{"formula": "YbAgGe", "sg": "P-62m", "xc": "SCAN", "cell parameter a [angstrom]": 6.988, "lattice constant c [angstrom]": 4.246, "lab value": "a = 7.05, c = 4.14 Å (hexagonal ZrNiAl-type, 300 K, diffraction)"}
{"formula": "tetragonal SrMoO₄", "xc": "rVV10", "cell parameter a [angstrom]": 5.443, "lattice constant c [angstrom]": 12.076, "lab value": "a = 5.36, c = 11.94 Å (scheelite)"}
{"formula": "Rb₂TeI₆", "sg": "No. 225", "xc": "HSE06+D3", "cell parameter a [angstrom]": 11.378}
{"formula": "MnIrSn", "sg": "F-43m", "xc": "B3LYP", "cell parameter a [angstrom]": 6.246, "lab value": "a = 6.182 Å (diffraction)"}
{"formula": "CaO", "xc": "PBE", "cell parameter a [angstrom]": 4.826, "lab value": "a = 4.81 Å (powder, X-ray diffraction)"}
{"formula": "forsterite (Mg2SiO4)", "sg": "Pnma", "xc": "PBEsol", "cell parameter a [angstrom]": 10.213, "lattice constant b [angstrom]": 5.990, "lattice constant c [angstrom]": 4.765, "lab value": "a = 10.187, b = 5.977, c = 4.75 Å (298 K, diffraction, on the paper's own axes)"}
{"formula": "rutile CrO₂", "xc": "revTPSS", "cell parameter a [angstrom]": 4.415, "lattice constant c [angstrom]": 2.920, "lab value": "a = 4.41, c = 2.91 Å (tetragonal)"}
{"formula": "orthorhombic SrPbO3", "sg": "Pnma", "xc": "PBE", "cell parameter a [angstrom]": 6.107, "lattice constant b [angstrom]": 8.470, "lattice constant c [angstrom]": 5.950, "lab value": "a = 5.951 Å (powder X-ray diffraction, on the paper's own axes)"}
{"formula": "foordite (SnNb₂O₆)", "xc": "rev-vdW-DF2", "cell parameter a [angstrom]": 17.196, "lattice constant b [angstrom]": 4.902, "lattice constant c [angstrom]": 5.595, "β [deg]": 91.23, "lab value": "SnNb2O6 (C2/c): a = 17.12 Å (film, 20 nm, X-ray diffraction, on the paper's own axes)"}
{"formula": "1T-ZrS₂", "xc": "r2SCAN+rVV10", "cell parameter a [angstrom]": 3.674, "lattice constant c [angstrom]": 5.860, "lab value": "a = 3.662, c = 5.813 Å (octahedral coordination)"}
{"formula": "Bi₄O₃(BO₃)₂", "sg": "No. 14", "xc": "PBE", "cell parameter a [angstrom]": 11.302, "lattice constant b [angstrom]": 6.683, "lattice constant c [angstrom]": 11.231, "β [deg]": 90.34}
{"formula": "Sr₂CdGe₂OS₆", "sg": "No. 113", "xc": "HSEsol", "cell parameter a [angstrom]": 9.574, "lattice constant c [angstrom]": 6.160, "lab value": "a = 9.592 Å (tetragonal)"}
{"formula": "Ca₃Al₂Si₃O₁₂", "sg": "No. 230", "xc": "vdW-DF2", "cell parameter a [angstrom]": 12.070, "lab value": "a = 11.851 Å (grossular, synthetic)"}
{"formula": "KGaSnSe₄", "sg": "No. 23", "xc": "PBE", "cell parameter a [angstrom]": 6.532, "lattice constant b [angstrom]": 8.542, "lattice constant c [angstrom]": 8.501}
{"formula": "CuCd(SeO3)2", "sg": "P21/c", "xc": "LAK", "cell parameter a [angstrom]": 7.597, "lattice constant b [angstrom]": 10.525, "lattice constant c [angstrom]": 7.387, "β [deg]": 93.79}
{"formula": "α-KHF2", "sg": "I4/mcm", "xc": "r2SCAN+D3", "cell parameter a [angstrom]": 5.585, "lattice constant c [angstrom]": 6.676, "lab value": "a = 5.681, c = 6.824 Å (tetragonal)"}
{"formula": "LiGaSe2", "sg": "Pna21", "xc": "PBEsol", "cell parameter a [angstrom]": 6.852, "lattice constant b [angstrom]": 8.237, "lattice constant c [angstrom]": 6.561, "lab value": "a = 6.832, b = 8.237, c = 6.535 Å (diffraction, on the paper's own axes)"}
{"formula": "In₄Se₃", "sg": "No. 58", "xc": "PBE0", "cell parameter a [angstrom]": 12.462, "lattice constant b [angstrom]": 15.837, "lattice constant c [angstrom]": 4.091, "lab value": "a = 15.297, b = 12.308, c = 4.081 Å (orthorhombic layered, X-ray diffraction, on the paper's own axes)"}
{"formula": "BiTeI", "sg": "No. 156", "xc": "revPBE+D3", "cell parameter a [angstrom]": 4.311, "lattice constant c [angstrom]": 6.746, "lab value": "a = 4.31, c = 6.83 Å (CdI2 type (C6))"}
{"formula": "Pr2Te4O11", "sg": "C2/c", "xc": "r2SCAN+D3", "cell parameter a [angstrom]": 12.702, "lattice constant b [angstrom]": 5.249, "lattice constant c [angstrom]": 16.334, "β [deg]": 105.98}
{"formula": "Cs₂CO₃", "sg": "No. 14", "xc": "LAK", "cell parameter a [angstrom]": 6.186, "lattice constant b [angstrom]": 10.441, "lattice constant c [angstrom]": 7.927, "β [deg]": 96.95}
{"formula": "tetragonal LaC₂", "xc": "vdW-DF3-opt2", "cell parameter a [angstrom]": 3.913, "lattice constant c [angstrom]": 6.556, "lab value": "a = 3.934, c = 6.572 Å (CaC2 type, 297 K, neutron diffraction)"}
{"formula": "full-Heusler Co₂FeGa", "xc": "r2SCAN0", "cell parameter a [angstrom]": 5.861, "lab value": "a = 5.737 Å (diffraction)"}
{"formula": "CdMoTeO₆", "sg": "No. 113", "xc": "PBEsol", "cell parameter a [angstrom]": 5.267, "lattice constant c [angstrom]": 8.998, "lab value": "a = 5.284 Å (tetragonal)"}
{"formula": "1T-NiTe2", "sg": "P-3m1", "xc": "PBE+D3", "remark": "D3 may have made this false", "cell parameter a [angstrom]": 3.846, "lattice constant c [angstrom]": 5.106, "lab value": "a = 3.869, c = 5.308 Å (melonite, cadmium iodide type)"}
{"formula": "α-Li₃BO₃", "xc": "r2SCANh", "cell parameter a [angstrom]": 3.231, "lattice constant b [angstrom]": 9.119, "lattice constant c [angstrom]": 8.251, "β [deg]": 100.98}
{"formula": "cubic SiP₂", "xc": "r²SCAN", "cell parameter a [angstrom]": 5.724, "lab value": "a = 5.707 Å (298 K, diffraction)"}
{"formula": "SrAl₂O₄", "sg": "No. 4", "xc": "B3LYP", "cell parameter a [angstrom]": 5.195, "lattice constant b [angstrom]": 8.907, "lattice constant c [angstrom]": 8.538, "β [deg]": 93.53, "lab value": "a = 8.447, b = 8.816, c = 5.163 Å (diffraction, on the paper's own axes)"}
{"formula": "BaSnS₂", "sg": "No. 14", "xc": "r²SCAN", "cell parameter a [angstrom]": 6.136, "lattice constant b [angstrom]": 12.378, "lattice constant c [angstrom]": 6.334, "β [deg]": 95.93, "lab value": "a = 6.092, b = 12.162, c = 6.246 Å (monoclinic, P21/c setting, powder XRD, on the paper's own axes)"}
{"formula": "BaPd(IO₃)₄", "sg": "No. 1", "xc": "vdW-DF3-opt2", "cell parameter a [angstrom]": 5.688, "lattice constant b [angstrom]": 7.265, "lattice constant c [angstrom]": 7.966, "α [deg]": 105.66, "β [deg]": 93.28, "interaxial angle gamma [deg]": 112.77}
{"formula": "Cs₂Sb", "sg": "No. 62", "xc": "HSE06", "cell parameter a [angstrom]": 16.524, "lattice constant b [angstrom]": 6.487, "lattice constant c [angstrom]": 11.177, "lab value": "a = 15.985, b = 6.319, c = 10.995 Å (diffraction, on the paper's own axes)"}
{"formula": "epsilon-Cu3Sn", "sg": "Cmcm", "xc": "PBE0", "cell parameter a [angstrom]": 5.391, "lattice constant b [angstrom]": 48.690, "lattice constant c [angstrom]": 4.368, "lab value": "a = 5.52, b = 47.79, c = 4.333 Å (293 K, diffraction, on the paper's own axes)"}